Simulation summary

* O8 Ti1 Zr3 (No. 25): GGA-PBEsol atomic volume 10.8 Å³/atom
* Cu4 Pb4 S1 Se4 Te1 (No. 2): MACE-MPA-0 (machine-learned potential) atomic volume 24.5 Å³/atom
* LaAl4ScO9 (Cm): MACE-MPA-0 (machine-learned potential) atomic volume 11.1 Å³/atom
* FeB (P-6m2), -0.75% uniaxial strain along [1-100]: HSE atomic volume 7.8 Å³/atom [lab value: unstrained FeB (Pnma): volume 8.23 Å³/atom (300 K, diffraction)]
* Se (Cmme), at 6 GPa: optB88-vdW atomic volume 22.1 Å³/atom [lab value: Se (P21/c) at ambient pressure: volume 29.81 Å³/atom (299 K, diffraction)]
* palmierite-type Ba3Nb2O8: r²SCAN atomic volume 17.4 Å³/atom [lab value: volume 17.29 Å³/atom (diffraction)]
* Ca2 Co1 Cu2 O2 S2 (No. 139): MACE-MPA-0 (machine-learned potential) (remark: doubtful: it relaxed to a cell whose proportions differ from the given one's by over 8%) atomic volume 14.6 Å³/atom
* Cd1 In5 Pd2 (No. 38), P = 3 GPa: r²SCAN atomic volume 20.6 Å³/atom
* Ag1 As2 Au1 Ca2 (No. 51): PET-OMAD-S (machine-learned potential) atomic volume 21.7 Å³/atom
* Cd2 O3 Te2 Zn3 (No. 1): GGA-PBEsol atomic volume 18.4 Å³/atom
* CuGeF6 (P-31c): r²SCAN atomic volume 11.3 Å³/atom
* Lu2SbBi (R-3m): SOGGA atomic volume 27.6 Å³/atom
* LaNiO3 (Imma), -4.5% biaxial strain in the (001) plane: PET-OMat-S (machine-learned potential) atomic volume 11.1 Å³/atom [lab value: unstrained LaNiO3 (R-3c): volume 11.25 Å³/atom (diffraction)]
* Ti2S3Te (P3m1), at 4 GPa: r2SCAN+rVV10 atomic volume 19.5 Å³/atom
* Mo1 Re1 Se4 (No. 65): GGA-PBEsol atomic volume 20.6 Å³/atom
* CdMgSeTe (R3m): DFT-LDA atomic volume 29.2 Å³/atom